First-principles data

B3P2N (#36)
functional: SevenNet-l3i5 (machine-learned potential)
remark: doubtful: it relaxed to a cell whose proportions differ from the given one's by over 8%
bulk modulus K: 177 GPa

IrMoO4 (#65), at 20 GPa
functional: r²SCAN+rVV10
remark: not the ground state
Fermi-level density of states: 0.179 states/eV per atom
spin polarization near the Fermi level: 44.47 %
maximum site-projected spin moment: 0.704 μB

SrMn2As2 (#164), +0.8% (0001) biaxial strain
functional: DFT-PBE
lattice parameter a: 4.255 angstrom
c: 7.253 angstrom
calculated density: 5.072 g cm⁻³
average nearest-neighbor distance ⟨d_NN⟩: 2.585 angstrom
shortest Sr–neighbor distance in the first coordination shell: 3.168 angstrom
longest Sr bond length in the first coordination shell: 3.168 angstrom
experiment: SrMn2As2 (trigonal, corrugated honeycomb Mn layers, P-3m1): a = 4.29, c = 7.24 Å (single crystal, 5 K, single-crystal neutron diffraction)

ordered In0.5Ga0.5S, 2D sheet, ε_biax = +2% in plane
functional: WC
electron effective mass m*: 0.21 m0

BaPbO3 (Imma), +1.6% biaxial strain in the (001) plane
functional: DFT-PBE
cell volume per atom: 16.9 Å³ per atom
experiment: unstrained BaPbO3 (Imma): volume = 15.44 Å³/atom (diffraction)

TaMoN2I2 (#187)
functional: DFT (LDA)
DOS near E_F (about ±0.2 eV): 0.705 states/eV per atom

Al8Te2Se5S, sheet
functional: HSE06@PBE
ionization energy: 6.04 eV

SrSe2 (I4/mmm)
functional: WC
remark: doubtful: the gap is so narrow that the bands may be inverted
electron effective mass m*: 0.27 m0

CaFeCoO4 (Pmmn)
functional: DFT-r2SCAN
maximum site-projected spin moment: 4.080 μB

Pb2Se2VO8Cl (#4), at 6 GPa
functional: DFT-PBE
calculated minimum vertical band gap: 1.137 eV

Ta2WMoP4 (P3m1)
functional: PET-OMat-S (machine-learned potential)
bulk modulus K: 207 GPa

Re2CuAl (#47)
functional: MACE-MPA-0 (machine-learned potential)
lowest Γ-point phonon frequency excluding acoustic modes (imaginary reported as negative): -68.42 cm⁻¹

SiSeI2 (#12)
functional: DFT-r2SCAN
calculated band gap: 0.00 eV

BaAl2ZrO6 (#123)
functional: DFT-PBE
electron effective mass m*: 0.61 m0

PtPdSe3S (#4)
functional: HSE06@PBE
calculated band gap: 0.98 eV

cubic barium titanate (#221)
functional: SCAN
cell volume per atom: 12.8 Å³ per atom
experiment: volume = 13.14 Å³/atom (298 K, diffraction)

NaGdO2 (I41/amd)
functional: MACE-MPA-0 (machine-learned potential)
cell volume per atom: 14.6 Å³ per atom
experiment: volume = 14.28 Å³/atom (diffraction)

Au3CuSn4 (#12), -2% (001) biaxial strain
functional: DFT-PBE
DOS near E_F (about ±0.2 eV): 0.346 states/eV per atom
energy difference ΔE with respect to the unstrained lattice: 5.491 meV/atom
mean in-plane stress σ_∥ (positive = tensile): -1.973 GPa

cesium germanium iodide (CsGeI3) (#160), +0.5% (11-20) biaxial strain
functional: DFT-PBEsol
lattice parameter a: 8.293 angstrom
c: 10.55 angstrom
calculated density: 4.665 g cm⁻³
average nearest-neighbor distance ⟨d_NN⟩: 3.035 angstrom
shortest I–neighbor distance in the first coordination shell: 2.763 angstrom
longest I bond length in the first coordination shell: 2.765 angstrom
experiment: unstrained CsGeI3 (R3m): a = 8.358, c = 10.61 Å (293 K, diffraction)

La3Re2O10 (#12), -1.5% (001) biaxial strain
functional: DFT-PBE
spin polarization near the Fermi level: 8.13 %
maximum site-projected spin moment: 0.213 μB
energy difference ΔE with respect to the unstrained lattice: 3.748 meV/atom
mean in-plane stress σ_∥ (positive = tensile): -2.723 GPa

monoclinic barium bismuthate (#12), uniaxial strain ε = +1% along [010]
functional: DFT-r2SCAN
longest Bi bond length in the first coordination shell: 2.303 angstrom
average transverse strain: -0.264 %

CaMgF4 (#123)
functional: DFT-PBE
remark: doubtful
static dielectric constant κ: 14.4

Zr4NbN5 (#166)
functional: MACE-MPA-0 (machine-learned potential)
formation energy from the elements: -1.59 eV per atom

Sn2GeSiO8 (Pmmm), -1.6% uniaxial strain along [100]
functional: rigid-ion Morse (force field)
cell volume per atom: 10.4 Å³ per atom